Crystal & Space group & Case & Theory & Remark & Result & observed \\
\hline
digallium pentatelluride & No. 87 & +2.4% [001]/[110] shear strain & DFT (PBEsol) & without LO-TO splitting & maximum zone-center phonon frequency (no LO-TO splitting) 227 cm⁻¹ & - \\
CdZn$_2$S$_3$ (cadmium zinc sulfide) & No. 156 & (11$\bar{2}$0) in-plane biaxial strain of +2.4%, no out-of-plane cell relaxation & GLLB-SC & - & m$_h$* (harmonic average over directions) 0.512 mₑ & - \\
TiAgAu intermetallic & No. 107 & - & r2SCAN meta-GGA & - & net spin moment 0.22 μ_B/atom & - \\
Rb2VCl3F & Immm & +0.8% uniaxial strain along [001] & PBE0-1/3 & not the ground state & net spin moment 0.43 μ_B/atom & - \\
KRhSe$_2$ (potassium rhodium selenide) & No. 166 & - & MACE-MPA-0 (machine-learned potential) & - & elastic stiffness constant C$_{44}$ 22.87 GPa; Poisson's ratio (Voigt–Reuss–Hill average) 0.287; longitudinal sound velocity v$_l$ (polycrystalline) 4.060 km/s; polycrystalline shear wave velocity 2.219 km/s; Debye temperature from elastic wave velocities 256.4 K & - \\
Ag$_2$CdVTe$_4$ (silver cadmium vanadium telluride) & No. 121 & uniaxial [001] strain of -0.5% & r2SCAN meta-GGA & - & calculated bandgap 0.00 eV & - \\
YAgTe$_2$ (yttrium silver telluride) & No. 19 & - & DFT (PBEsol) & - & heat of formation -0.90 eV per atom & - \\
BaSrAg$_4$Ge$_2$Si$_2$ & No. 38 & - & DFT-LDA & - & electronic DOS in a window of about ±0.4 eV centered on the Fermi energy 0.353 states/eV per atom & - \\
InGa$_2$SbAs$_4$ & No. 25 & - & r2SCAN meta-GGA & - & density ρ 5.204 g/cc; average nearest-neighbor distance ⟨d$_{NN}$⟩ 2.560 Å; a-axis lattice constant 4.148 Å; lattice parameter b 4.169 Å; unit cell dimension c 12.47 Å; average distance from the Sb site to its 4 nearest neighbors 2.810 Å & - \\
Ag$_3$AlGa$_2$Se$_6$ (silver aluminum gallium selenide) & No. 5 & - & rSCAN & doubtful: it includes the strain energy of another functional's geometry & heat of formation -0.57 eV per atom & - \\
ilmenite-type lithium metaniobate & No. 148 & - & M06-SX & - & calculated minimum direct band gap 6.248 eV & LiNbO3 (R3c): smallest direct gap = 4.12 eV (optical absorption) \\
TaAl intermetallic & No. 129 & lattice fixed to that of WAl & DFT (PBEsol) & - & room-temperature resistivity 28.4 μΩ-cm & unstrained TaAl (phase not stated): resistivity = 27 μΩ cm \\
Cs2BaCd2Se4 & C2/m & +3.6% uniaxial strain along [100], other dimensions held & BEEF-vdW & - & strain energy per atom 5.157 meV per atom; uniaxial normal stress (compression negative) 1.195 GPa & - \\
V$_2$GeO & No. 160 & - & MACE-MPA-0 (machine-learned potential) & doubtful: it relaxed to a cell whose proportions differ from the given one's by over 8% & elastic stiffness constant C$_{44}$ 42.97 GPa; Poisson's ratio (Voigt–Reuss–Hill average) 0.342; longitudinal sound velocity v$_l$ (polycrystalline) 5.827 km/s; polycrystalline shear wave velocity 2.853 km/s; Debye temperature from elastic wave velocities 397.6 K & - \\
Mn$_2$OsSi (manganese osmium silicide) & No. 216 & - & HISS & not the ground state; without LO-TO splitting & maximum zone-center phonon frequency (no LO-TO splitting) 309 cm⁻¹ & - \\
CaCdYZn & P4mm & on the lattice of CaMgYZn & r2SCAN meta-GGA & - & in-plane ρ$_0$ × λ (⊥ c) 16.13 10⁻¹⁶ Ω m²; bulk resistivity × MFP, c direction 19.07 10⁻¹⁶ Ω m² & - \\
K$_2$HgSiSSe$_3$ & No. 8 & - & DFT (PBEsol) & doubtful & ε$_s$ 11.6 & - \\
LiAg2Al3Te6 & P31m & - & DFT (PBEsol) & doubtful & ε$_s$ 24.3 & - \\
Lu2O2S & P63/mmc & - & DFT (PBEsol) & - & m$_h$* (harmonic average over directions) 1.057 mₑ; polycrystalline shear modulus in the Voigt-Reuss-Hill approximation 70.04 GPa; Hill-averaged Young's modulus 179.4 GPa; elastic stiffness constant C$_{11}$ 224.7 GPa; elastic stiffness constant C$_{12}$ 106.8 GPa & - \\
ScInGa$_2$N$_4$ (scandium indium gallium nitride) & No. 166 & biaxially strained by -1.2% in the (0001) plane & PET-OMAD-S (machine-learned potential) & - & average volume per atom 10.4 Å^3/atom & - \\
ordered MgS$_{0.25}$Se$_{0.75}$ & No. 221 & uniaxial [110] strain of -0.8% & optPBE-vdW & - & average volume per atom 20.1 Å^3/atom & - \\
RbAlTe$_2$ (rubidium aluminum telluride) & No. 140 & lattice fixed to that of KAlTe$_2$ & r2SCAN meta-GGA & - & average nearest-neighbor distance ⟨d$_{NN}$⟩ 2.852 Å; average distance from the Rb site to its 10 nearest neighbors 3.647 Å & - \\
Ca$_2$CoO$_3$ (calcium cobalt oxide) & No. 71 & - & r2SCAN meta-GGA & doubtful: the gap is so narrow that the bands may be crossed or inverted & calculated bandgap 0.11 eV & - \\
YHf$_2$B$_6$ (yttrium hafnium boride) & No. 191 & - & r2SCAN+D3(BJ)-ATM & - & average volume per atom 10.5 Å^3/atom & - \\
WMo$_2$ intermetallic & No. 69 & lattice fixed to that of NbMo$_2$ & r2SCAN meta-GGA & - & calculated bandgap 0.00 eV & - \\
KRbMg$_3$GeP$_4$ & No. 3 & - & DFT (PBEsol) & - & electron effective mass m* 0.42 mₑ & - \\
In$_3$Ga$_3$P$_4$Sb$_2$ & No. 156 & - & DFT (PBEsol) & - & heat of formation -0.15 eV per atom & - \\
rutile magnesium difluoride & - & - & DFT (PBEsol) & - & elastic stiffness constant C$_{33}$ 201.4 GPa; elastic stiffness constant C$_{44}$ 53.04 GPa; Poisson's ratio (Voigt–Reuss–Hill average) 0.281; longitudinal sound velocity v$_l$ (polycrystalline) 7.344 km/s; polycrystalline shear wave velocity 4.051 km/s; Debye temperature from elastic wave velocities 606.2 K & C33 = 204.9 GPa (single crystal, 300 K), C44 = 55.2 GPa (single crystal, 298 K, ultrasonic pulse), Poisson's ratio = 0.272 (rutile, single crystal, 293 K, Hill average from single-crystal constants, ultrasonic pulse), longitudinal speed of sound = 7.41 km/s (rutile, polycrystal, 298 K, ultrasonic pulse), transverse speed of sound = 4.164 km/s (rutile, polycrystal, 298 K, ultrasonic pulse), Debye temperature = 535 K (tetragonal, single crystal) \\
lanthanum scandium oxide & No. 194 & - & r2SCAN meta-GGA & - & lowest q = 0 optical phonon frequency ν$_{opt}$ (minus sign if imaginary) 78.83 cm⁻¹; mean electronic dielectric constant ε$_∞$ 4.113; mean long-wavelength refractive index 2.028; birefringence (n$_e$ − n$_o$) 0.036 & LaScO3 (Pnma): refractive index = 2.11 (film, ellipsometry at 400 nm) \\
carborundum & No. 187 & +1% strain along [11$\bar{2}$0], no Poisson relaxation & ωB97X & - & calculated bandgap 7.11 eV & unstrained SiC (6H, P63mc): band gap = 3.03 eV (0 K, indirect) \\
Sn$_2$PtS$_4$Se$_2$ & No. 156 & - & rVV10 & - & average volume per atom 23.0 Å^3/atom & - \\
epsilon-InSe & P-6m2 & +0.8% uniaxial strain along [0001] & rVV10 & doubtful: differences from other cells or methods may come from unequal k-meshes, smearings or other settings; without LO-TO splitting & maximum zone-center phonon frequency (no LO-TO splitting) 211 cm⁻¹ & unstrained InSe (P-6m2): highest zone-centre phonon = 226 cm⁻¹ (Raman scattering) \\